1. MgFeC2 (Amm2, no. 38): r²SCAN volume 10.6 Å³ per atom
2. ScCrBr6 (P-31c): r2SCAN+U+rVV10 volume 28.5 Å³ per atom
3. Ce3Os (Pnma): r²SCAN volume 28.3 Å³ per atom
4. Ca12Be17O29 (F-43m, no. 216): r²SCAN volume 11.8 Å³ per atom; vs lab value: volume 11.89 Å³/atom (diffraction)
5. La2Pd4Cu3 (Cmce, no. 64): r²SCAN volume 17.9 Å³ per atom
6. Nb3C2 (R-3m, no. 166): r2SCAN+rVV10 volume 12.9 Å³ per atom
7. La2ZrO5 (Pnma): r²SCAN volume 13.4 Å³ per atom
8. half-Heusler MgNiSb: r2SCAN+rVV10 volume 18.1 Å³ per atom
9. InGeO3 (P-31m, no. 162): r²SCAN volume 14.6 Å³ per atom
10. CdTi2O5 (Cmcm, no. 63): r²SCAN volume 14.6 Å³ per atom
11. PdAuSb2 (P-3m1, no. 164): r²SCAN volume 22.2 Å³ per atom
12. alpha-MnMoO4 (C2/m, no. 12): HSE volume 14.4 Å³ per atom; vs lab value: volume 14.23 Å³/atom (diffraction)
13. D024 HfPd3 (P63/mmc): r²SCAN volume 15.7 Å³ per atom; vs lab value: volume 15.57 Å³/atom (diffraction)
14. Pr3Pt8Ga3 (C2/m, no. 12): r²SCAN volume 19.2 Å³ per atom
15. V5GaC2 (Immm): r2SCAN+rVV10 volume 11.2 Å³ per atom
16. Sc3Sb2Se (P-3m1, no. 164): r2SCAN+rVV10 volume 23.4 Å³ per atom
17. MnPd15Au4 (P4/mmm, no. 123): r²SCAN volume 15.4 Å³ per atom
18. MnCo5Ga2 (I4/mmm, no. 139): r²SCAN volume 11.6 Å³ per atom
19. BaSrZrSnO6 (F-43m, no. 216): r2SCAN+rVV10 volume 14.0 Å³ per atom
20. Pd3CuGa4 (R3): r²SCAN volume 14.5 Å³ per atom
21. Ti3Cu2 (I4/mmm, no. 139): r²SCAN volume 14.9 Å³ per atom
22. Mn4FeGe (C2/m, no. 12), no spin: r²SCAN volume 10.8 Å³ per atom
23. LaAsTe (Pnma): r2SCAN+D4 volume 28.6 Å³ per atom; vs lab value: volume 28.05 Å³/atom (153 K, diffraction)
24. Cs2Tb6N2Te7 (C2/m): r2SCAN+rVV10 volume 32.6 Å³ per atom
25. LiAlSi (F-43m, no. 216): HSE volume 17.2 Å³ per atom; vs lab value: volume 17.38 Å³/atom (diffraction)
26. Tl2CeCu2Se4 (C2/m, no. 12): r²SCAN volume 25.4 Å³ per atom
27. CdBeS2 (Pna21, no. 33): r2SCAN+rVV10 volume 18.9 Å³ per atom
28. Ba2Mg3Si4 (C2/m): r²SCAN volume 24.3 Å³ per atom
29. ScTe (P63/mmc, no. 194): r²SCAN volume 25.4 Å³ per atom; vs lab value: volume 24.71 Å³/atom (293 K, diffraction)
30. Pb3ZnTa2O9 (Cm): r²SCAN volume 13.8 Å³ per atom
31. CaAs2P (P-1, no. 2): HSE volume 22.4 Å³ per atom
32. Al2Mo3O12 (Pbcn, no. 60): r²SCAN volume 15.2 Å³ per atom